Formula, Space group, experimental value, Theory, Average volume per atom [Å^3/atom]
BaPd intermetallic, Cmcm, -, PBEsol, 28.9
lithium fluoride (LiF), -, volume = 8.17 Å³/atom (diffraction), r2SCAN, 7.9
RuPdSi2 (ruthenium palladium silicide), P4/mmm, -, PBE, 13.5
HfNiGe, F-43m, -, SCAN, 16.1
Ru3Pt intermetallic, P-6m2, -, PBEsol, 13.8
TiMoN, R3m, -, r2SCAN, 12.1
Sr4TeO3, Pm-3m, -, PBE, 24.4
zinc-blende cadmium selenide, -, CdSe (P63mc): volume = 28.05 Å³/atom (diffraction), PBE+D3, 28.6
TiNi2Al intermetallic, Fm-3m, -, PBEsol, 12.4
TiMoAl2, I4/mmm, -, PBEsol, 15.2
hcp magnesium metal, -, volume = 23.24 Å³/atom (diffraction), EAM (force field), 23.1
RhAl, P63/mmc, -, PET-OMAD-S (machine-learned potential), 13.8